Simulation summary

At the r2SCAN+U level, triclinic NaFe2Mo3O12 (P-1) shows a bulk modulus of 45 GPa.
At the r2SCAN level, cubic Er10Mn13C18 (I-43m) shows an elastic constant (C11) of 317 GPa, an elastic constant (C12) of 68.6 GPa and an elastic constant (C44) of 90.6 GPa.
At the r2SCAN level, orthorhombic LaMgRh (Pnma) shows an energy of formation of -0.62 eV/atom.
At the r2SCAN level, monoclinic Co2Ni6Rh (C2/m) shows an energy of formation of 0.01 eV/atom.
According to r2SCAN, RbCaRu2O8 (P-3m1) has a resistivity times mean free path along worst axis of 195 ×10⁻¹⁶ Ω m² and a spin polarisation of current of 100 %.
According to r2SCAN, Cu4ZnGe (Cmcm) has a nearest neighbours (Cu–Cu) of 2.46 Å, a nearest neighbours (Cu–Zn) of 2.48 Å and a nearest neighbours (Cu–Ge) of 2.50 Å.
According to r2SCAN, triclinic C11H14ClNO3S (P-1) has a r2SCAN gap without the coupling of 4.02 eV.
At the r2SCAN+rVV10 level, C4H7NO6P2S2 (P-1) shows an elastic constant (C24) of 12.0 GPa, an elastic constant (C25) of 9.3 GPa, an elastic constant (C26) of 4.7 GPa, an elastic constant (C34) of 6.2 GPa, an elastic constant (C35) of 10.2 GPa and an elastic constant (C36) of 1.5 GPa.
According to r2SCAN, hexagonal Ho5In3 (P63/mcm) has a nearest neighbours (Ho–In) of 3.14 Å.
At the r2SCAN level, tetragonal La2Rh4CuSn3 (P-4m2) shows a quadrupole coupling size (Cu) of 0.448 MHz and a highest NQR line (Cu) of 0.224 MHz.
At the r2SCAN+U level, CrTaO4 (C2/m) shows an energy above hull of 16 meV/atom, a density of 6.58 g/cm³ and a formation energy with spin-orbit coupling of -2.855 eV/atom.
According to r2SCAN, tetragonal Sr2Rh4Ga3Sn (P-4m2) has a permittivity at 633 nm (ε1) of -5.8 and a permittivity at 633 nm (ε2) of 17.
Experimentally, ErVO4 (I41/amd) has a bulk modulus of 134 GPa (single crystal, single-crystal XRD in helium). According to r2SCAN, ErVO4 (I41/amd) has a shear modulus of 57.5 GPa, a Young's modulus of 153 GPa, a Poisson ratio of 0.33, a density of 6.03 g/cm³, a hydrostatic bulk modulus of 148 GPa and a universal anisotropy index of 2.2.
At the r2SCAN level, orthorhombic La3Cu2Al3 (Cmcm) shows a mean Bader charge (La) of 1.15 e, a mean Bader charge (Cu) of -1.37 e and a mean Bader charge (Al) of -0.23 e.
According to r2SCAN, Sr2Pd6PTe (Pmmn) has a theoretical band gap with spin-orbit coupling of 0.00 eV.
According to r2SCAN, tin-119 Mössbauer spectra of hexagonal Co2Sn3 (P63/mmc) has a mean isomer shift against CaSnO3 or SnO2 of 1.89 mm/s.
At the r2SCAN level, KScS2 (R-3m) shows a r2SCAN gap without the coupling of 2.13 eV.
According to r2SCAN, tetragonal AgAu7Ga2 (I4/mmm) has an electrons per atom (filled shells, Ag 4d) of 9.9, a band centre from the Fermi level (filled shells, Ag 4d) of -4.47 eV, an electrons per atom (filled shells, Au 5d) of 9.7, a band centre from the Fermi level (filled shells, Au 5d) of -4.61 eV, an electrons per atom (filled shells, Ga 4s) of 1.3 and a band centre from the Fermi level (filled shells, Ga 4s) of -7.33 eV.
At the r2SCAN level, Cu2Au5In (I4/mmm) shows an energy of formation of -0.06 eV/atom.
According to r2SCAN+U, LiTi2O4 (P2/m) has an absorption of a small sphere in water (400 to 700 nm) of 1.8 μm²/μm³ and an absorption of a small sphere in water (700 to 1350 nm) of 10 μm²/μm³.
According to r2SCAN, Ti3Cu4Zn (P4/mmm) has a volume of 13.8 Å³/atom.
At the r2SCAN level, monoclinic KPdCmO3 (C2/m) shows an energy of formation of -2.09 eV/atom.
At the r2SCAN level, monoclinic BaPd3As2 (C2/m) shows a plasma frequency of 2.91 eV, a rms Fermi velocity of 3.71 ×10⁵ m/s, a resistivity times mean free path of 22.7 ×10⁻¹⁶ Ω m², a lowest plasma frequency of 2.26 eV, a highest plasma frequency of 3.68 eV and a resistivity times mean free path along best axis of 15.2 ×10⁻¹⁶ Ω m².
Experiment gives C16H14O10 (P-1) a volume of 9.72 Å³/atom (296 K, diffraction). According to r2SCAN+rVV10, triclinic C16H14O10 (P-1) has a volume of 8.8 Å³/atom.
According to r2SCAN, rhombohedral Cu2SF (R-3m) has a permittivity at 633 nm (ε1) of 1.8 and a permittivity at 633 nm (ε2) of 1.5.
At the r2SCAN+U level, monoclinic CaLaFeTaO6 (Pc) shows an electron mass (at 20° from the normal to the bc plane) of 4.3 m_e, an electron mass (along b) of 6.4 m_e and an electron mass (along [10−1]) of 27 m_e.
At the r2SCAN level, tetragonal La6Sn3N2 (I4/mmm) shows an absorption of a small sphere in water (400 to 700 nm) of 14 μm²/μm³ and an absorption of a small sphere in water (700 to 1350 nm) of 5.9 μm²/μm³.
At the r2SCAN level, ScCoRuSn (F-43m) shows an electrons per atom (filled shells, Sn 5s) of 1.3, a band centre from the Fermi level (filled shells, Sn 5s) of -8.89 eV, an electrons per atom (filled shells, Sn 5p) of 2.9 and a band centre from the Fermi level (filled shells, Sn 5p) of -4.13 eV.
At the r2SCAN level, trigonal CuZnSe2 (P3m1) shows a wavelength (dip in reflectance) of 630 nm and a reflectance (dip in reflectance) of 6 %.
According to r2SCAN+U, triclinic Sr3CoNbO7 (P1) has a hole mass (along a) of 0.64 m_e and a hole mass (at 11° from the normal to the ac plane) of 0.94 m_e.
At the r2SCAN level, tetragonal YSc2Ni2 (P4/mbm) shows a states at the Fermi level of 0.92 per eV per atom.
According to r2SCAN+rVV10, Rb2(OH)Br (P21/m) has a shear modulus of 8.2 GPa, a Young's modulus of 21.4 GPa, a Poisson ratio of 0.31, a density of 3.49 g/cm³, a hydrostatic bulk modulus of 18.1 GPa and a universal anisotropy index of 2.5.